Calculations on TiTaWAl₅ (space group #123) with r2SCAN yield a volume per atom of 16 Å³/atom.

With PET-OMAD-S (machine-learned potential), we obtain for AlB2-type YB2 (space group P6/mmm) a volume per atom of 12 Å³/atom. Experiment gives YB2 (P6/mmm) a volume of 12.12 Å³/atom (diffraction).

With PBE, we obtain for antifluorite Li₂S (space group #225) (uniaxial strain ε = -3% along [111]) a volume per atom of 15 Å³/atom. Measurements on unstrained Li2S (Fm-3m) find a volume of 15.62 Å³/atom (diffraction).

With optB86b-vdW, we obtain for zincblende AlP (space group #216) a volume per atom of 21 Å³/atom.

Calculations on alpha-NaCoO₂ with r2SCAN yield a volume per atom of 9 Å³/atom.

With r2SCAN, we obtain for LaIrSi3 (space group I4mm) a volume per atom of 18 Å³/atom. In the lab, it shows a volume of 18.04 Å³/atom (diffraction).

With r2SCAN, we obtain for B2 CoAl (space group Pm-3m) (-1.5% biaxial strain in the (001) plane) a volume per atom of 11 Å³/atom.

Calculations on K2PtC2 (space group P-3m1) with PET-OMAD-S (machine-learned potential) yield a volume per atom of 23 Å³/atom.

Calculations on matlockite-type SrFI with PET-OMAD-S (machine-learned potential) yield a volume per atom of 26 Å³/atom.

Calculations on CdTe (at 1.5 gigapascals) with r2SCAN yield a volume per atom of 34 Å³/atom. Measurements on CdTe (F-43m) at ambient pressure find a volume of 34.01 Å³/atom (diffraction).

Calculations on rock-salt SrS (space group Fm-3m) with PBE yield a volume per atom of 28 Å³/atom. Measurements on it find a volume of 27.14 Å³/atom (diffraction).

With PBEsol, we obtain for diamond (C) (-2% equibiaxial strain in (001)) a volume per atom of 5 Å³/atom. In experiments on unstrained C (Fd-3m), the volume is 5.67 Å³/atom (313 K, diffraction).

With PBEsol, we obtain for D022 NbAl₃ a volume per atom of 16 Å³/atom.

Calculations on Sc₂Si (space group #194) with vdW-DF-cx yield a volume per atom of 19 Å³/atom.

With PBEsol, we obtain for antifluorite Na₂S (+2% equibiaxial strain in (001)) a volume per atom of 24 Å³/atom. In the lab, unstrained Na2S (Fm-3m) shows a volume of 23.39 Å³/atom (diffraction).

Calculations on B11 ZrAg (space group P4/nmm) with PET-OMAD-S (machine-learned potential) yield a volume per atom of 19 Å³/atom. As measured, it has a volume of 19.85 Å³/atom (diffraction).

Calculations on CdCl2-type CdBr₂ (space group #166) with LDA yield a volume per atom of 27 Å³/atom.

With LDA, we obtain for ZrZn (space group Pm-3m) a volume per atom of 17 Å³/atom. Measurements on it find a volume of 18.56 Å³/atom (diffraction).

With r2SCAN, we obtain for IrAgCu2 (space group P3m1) a volume per atom of 14 Å³/atom.

Calculations on AlN with PBE yield a volume per atom of 11 Å³/atom. Measurements on it find a volume of 10.43 Å³/atom (diffraction).

Calculations on B₂AsSb (space group #115) with r2SCAN yield a volume per atom of 16 Å³/atom.

With PBEsol, we obtain for AlB2-type ScB2 (space group P6/mmm) (at 1.5 GPa) a volume per atom of 10 Å³/atom. Experimentally, ScB2 (P6/mmm) at ambient pressure has a volume of 10.08 Å³/atom (diffraction).

Calculations on InAlP2 (space group P3m1) (-1.5% biaxial strain in the (0001) plane) with GFN1-xTB (tight binding) yield a volume per atom of 23 Å³/atom.

Calculations on K₂S (space group #225) (at 2 gigapascals) with PBEsol yield a volume per atom of 30 Å³/atom. Experimentally, K2S (Fm-3m) at ambient pressure has a volume of 33.65 Å³/atom (diffraction).